Simulation summary

At the r2SCAN level, Ti₂ZrMg in P4mm, #99 shows a modulus of elasticity in shear of 43.1 GPa, a modulus of elasticity in tension of 109 GPa, a transverse contraction ratio of 0.27, a ρ_calc of 4.39 g/cm³, an inverse volume compressibility of 78.7 GPa and a universal anisotropy of 1.0.
According to r²SCAN+U, VZr₉O₂₀ in P1, #1 has a modulus of elasticity in shear of 56.7 GPa, a modulus of elasticity in tension of 150 GPa, a transverse contraction ratio of 0.33, a ρ_calc of 5.69 g/cm³, an inverse volume compressibility of 125 GPa and a universal anisotropy of 5.3.
At the r²SCAN+U level, VNb₂Mg₂O₈ in C2/c, #15 shows a modulus of elasticity in shear of 67.5 GPa, a modulus of elasticity in tension of 176 GPa, a transverse contraction ratio of 0.31, a ρ_calc of 4.72 g/cm³, an inverse volume compressibility of 149 GPa and a universal anisotropy of 0.26.
According to r2SCAN, RuPuB₄ in Cmmm, #65 has a modulus of elasticity in shear of 194 GPa, a modulus of elasticity in tension of 454 GPa, a transverse contraction ratio of 0.17, a ρ_calc of 10.5 g/cm³, an inverse volume compressibility of 230 GPa and a universal anisotropy of 0.09.
According to r2SCAN, Ga₁₂CoY₄ in Im-3m, #229 has a modulus of elasticity in shear of 59.8 GPa, a modulus of elasticity in tension of 146 GPa, a transverse contraction ratio of 0.22, a ρ_calc of 6.73 g/cm³, an inverse volume compressibility of 86.7 GPa and a universal anisotropy of 0.01.
According to r2SCAN, In₃Pt₂Y₃ in P-62m, #189 has a modulus of elasticity in shear of 38.2 GPa, a modulus of elasticity in tension of 100 GPa, a transverse contraction ratio of 0.31, a ρ_calc of 8.92 g/cm³, an inverse volume compressibility of 87.7 GPa and a universal anisotropy of 0.45.
According to r2SCAN, Au₅La₄Sr in P4/mmm, #123 has a modulus of elasticity in shear of 21.3 GPa, a modulus of elasticity in tension of 57.4 GPa, a transverse contraction ratio of 0.35, a ρ_calc of 9.97 g/cm³, an inverse volume compressibility of 63.5 GPa and a universal anisotropy of 0.04.
According to r2SCAN, SnPt₂La₅ in I4/mcm, #140 has a modulus of elasticity in shear of 15.8 GPa, a modulus of elasticity in tension of 43.1 GPa, a transverse contraction ratio of 0.37, a ρ_calc of 8.33 g/cm³, an inverse volume compressibility of 53.2 GPa and a universal anisotropy of 0.26.
At the r2SCAN level, LaAg2Al3 in P6/mmm shows a modulus of elasticity in shear of 52.2 GPa, a modulus of elasticity in tension of 131 GPa, a transverse contraction ratio of 0.26, a ρ_calc of 6.07 g/cm³, an inverse volume compressibility of 89.7 GPa and a universal anisotropy of 0.06.
At the r2SCAN level, ZnCd₄O₅ in R3m, #160 shows a modulus of elasticity in shear of 17.2 GPa, a modulus of elasticity in tension of 49.1 GPa, a transverse contraction ratio of 0.43, a ρ_calc of 6.44 g/cm³, an inverse volume compressibility of 109 GPa and a universal anisotropy of 3.4.
According to r2SCAN, Cd2Os2O7 in Fd-3m has a modulus of elasticity in shear of 91.6 GPa, a modulus of elasticity in tension of 236 GPa, a transverse contraction ratio of 0.29, a ρ_calc of 8.99 g/cm³, an inverse volume compressibility of 188 GPa and a universal anisotropy of 0.10. In the lab, it shows a bulk modulus of 190.4 GPa (pyrochlore, single crystal, 4 K, high-pressure single-crystal X-ray diffraction).
According to r2SCAN, AgZn2InS4 in I-42m has a modulus of elasticity in shear of 23.5 GPa, a modulus of elasticity in tension of 63.3 GPa, a transverse contraction ratio of 0.35, a ρ_calc of 4.56 g/cm³, an inverse volume compressibility of 69.0 GPa and a universal anisotropy of 0.89.
At the r2SCAN level, Al₅Mg₅Sr₂ in Pmmm, #47 shows a modulus of elasticity in shear of 33.0 GPa, a modulus of elasticity in tension of 79.6 GPa, a transverse contraction ratio of 0.21, a ρ_calc of 2.55 g/cm³, an inverse volume compressibility of 44.9 GPa and a universal anisotropy of 0.05.
According to r²SCAN+rVV10, K₃P in P6₃/mmc, #194 has a modulus of elasticity in shear of 8.3 GPa, a modulus of elasticity in tension of 21.3 GPa, a transverse contraction ratio of 0.29, a ρ_calc of 1.80 g/cm³, an inverse volume compressibility of 16.7 GPa and a universal anisotropy of 0.78.
At the r2SCAN level, RhCoP in F-43m, #216 shows a modulus of elasticity in shear of 95.0 GPa, a modulus of elasticity in tension of 252 GPa, a transverse contraction ratio of 0.33, a ρ_calc of 8.47 g/cm³, an inverse volume compressibility of 241 GPa and a universal anisotropy of 1.4.
At the r2SCAN level, Ti₆P₂O in C2/m, #12 shows a modulus of elasticity in shear of 96.4 GPa, a modulus of elasticity in tension of 243 GPa, a transverse contraction ratio of 0.26, a ρ_calc of 4.89 g/cm³, an inverse volume compressibility of 169 GPa and a universal anisotropy of 0.18.
According to r2SCAN, Ga₆Fe₆Tb in Immm, #71 has a modulus of elasticity in shear of 71.8 GPa, a modulus of elasticity in tension of 181 GPa, a transverse contraction ratio of 0.26, a ρ_calc of 8.19 g/cm³, an inverse volume compressibility of 125 GPa and a universal anisotropy of 0.35.
According to r2SCAN, Sn₄NiLa₂ in Amm2, #38 has a modulus of elasticity in shear of 37.5 GPa, a modulus of elasticity in tension of 94.5 GPa, a transverse contraction ratio of 0.26, a ρ_calc of 7.30 g/cm³, an inverse volume compressibility of 64.6 GPa and a universal anisotropy of 0.47.
According to r2SCAN, beta-K2SO4-type Tl₂SeO₄ has a modulus of elasticity in shear of 7.3 GPa, a modulus of elasticity in tension of 19.9 GPa, a transverse contraction ratio of 0.36, a ρ_calc of 6.92 g/cm³, an inverse volume compressibility of 23.5 GPa and a universal anisotropy of 0.57. When Tl2SeO4 (Pnma) is measured, the density is 7.043 g/cm³.
At the r²SCAN+rVV10 level, CsRuN₆H₁₈Cl₄O₈ in R-3, #148 shows a modulus of elasticity in shear of 7.4 GPa, a modulus of elasticity in tension of 20.0 GPa, a transverse contraction ratio of 0.35, a ρ_calc of 2.44 g/cm³, an inverse volume compressibility of 21.3 GPa and a universal anisotropy of 1.9.
At the r²SCAN+rVV10 level, InScMnSe₃ in Cmcm, #63 shows a modulus of elasticity in shear of 18.8 GPa, a modulus of elasticity in tension of 47.3 GPa, a transverse contraction ratio of 0.26, a ρ_calc of 5.18 g/cm³, an inverse volume compressibility of 29.4 GPa and a universal anisotropy of 1.9.
According to r²SCAN+rVV10, C5H3AgO3 in P21/c has a modulus of elasticity in shear of 7.9 GPa, a modulus of elasticity in tension of 21.1 GPa, a transverse contraction ratio of 0.34, a ρ_calc of 2.95 g/cm³, an inverse volume compressibility of 20.6 GPa and a universal anisotropy of 5.0.
At the r2SCAN level, Ba2SiO4 in Pnma shows a modulus of elasticity in shear of 25.1 GPa, a modulus of elasticity in tension of 66.7 GPa, a transverse contraction ratio of 0.33, a ρ_calc of 4.65 g/cm³, an inverse volume compressibility of 63.2 GPa and a universal anisotropy of 1.3. In experiments on Ba2SiO4 (Pnma), the density is 5.48 g/cm³ (Eu2+-activated phosphor).
According to r2SCAN, La2PdPt in Amm2 has a modulus of elasticity in shear of 20.3 GPa, a modulus of elasticity in tension of 56.2 GPa, a transverse contraction ratio of 0.38, a ρ_calc of 9.46 g/cm³, an inverse volume compressibility of 79.8 GPa and a universal anisotropy of 0.63.
At the r2SCAN level, In₂Pt₉Mo in P4/mmm, #123 shows a modulus of elasticity in shear of 81.2 GPa, a modulus of elasticity in tension of 218 GPa, a transverse contraction ratio of 0.34, a ρ_calc of 18.1 g/cm³, an inverse volume compressibility of 233 GPa and a universal anisotropy of 0.27.
According to r²SCAN+rVV10, Ga₂HgSe₂ in R-3m, #166 has a modulus of elasticity in shear of 14.3 GPa, a modulus of elasticity in tension of 36.3 GPa, a transverse contraction ratio of 0.27, a ρ_calc of 6.28 g/cm³, an inverse volume compressibility of 23.3 GPa and a universal anisotropy of 4.0.
According to r2SCAN, Y₆C₂NSe₃ in C2/m, #12 has a modulus of elasticity in shear of 73.9 GPa, a modulus of elasticity in tension of 180 GPa, a transverse contraction ratio of 0.22, a ρ_calc of 5.68 g/cm³, an inverse volume compressibility of 108 GPa and a universal anisotropy of 0.15.
According to r2SCAN, TaNdO₄ in P2₁/c, #14 has a modulus of elasticity in shear of 50.2 GPa, a modulus of elasticity in tension of 136 GPa, a transverse contraction ratio of 0.35, a ρ_calc of 8.13 g/cm³, an inverse volume compressibility of 149 GPa and a universal anisotropy of 6.2.
According to r2SCAN, Zn₂Y₅Te in I4/mcm, #140 has a modulus of elasticity in shear of 33.2 GPa, a modulus of elasticity in tension of 83.1 GPa, a transverse contraction ratio of 0.25, a ρ_calc of 5.53 g/cm³, an inverse volume compressibility of 56.0 GPa and a universal anisotropy of 0.18.
At the r2SCAN level, Ga₂In₃Ca₂ in C2/m, #12 shows a modulus of elasticity in shear of 24.4 GPa, a modulus of elasticity in tension of 62.5 GPa, a transverse contraction ratio of 0.28, a ρ_calc of 5.48 g/cm³, an inverse volume compressibility of 46.8 GPa and a universal anisotropy of 0.54.
At the r²SCAN+rVV10 level, BiAgBaSe₃ in P2₁/m, #11 shows a modulus of elasticity in shear of 21.7 GPa, a modulus of elasticity in tension of 55.6 GPa, a transverse contraction ratio of 0.28, a ρ_calc of 6.69 g/cm³, an inverse volume compressibility of 40.2 GPa and a universal anisotropy of 1.1.
At the r2SCAN level, face-centered cubic Tm shows a modulus of elasticity in shear of 21.5 GPa, a modulus of elasticity in tension of 55.0 GPa, a transverse contraction ratio of 0.28, a ρ_calc of 9.33 g/cm³, an inverse volume compressibility of 41.0 GPa and a universal anisotropy of 0.88. As measured, Tm (P63/mmc) has a shear modulus of 30.4 GPa, a density of 9.318 g/cm³ (298 K) and a bulk modulus of 45 GPa (293 K, adiabatic). As measured, Tm (hcp, P63/mmc) has a Poisson's ratio of 0.213 (300 K). As measured, Tm (hexagonal, P63/mmc) has a Young's modulus of 74 GPa.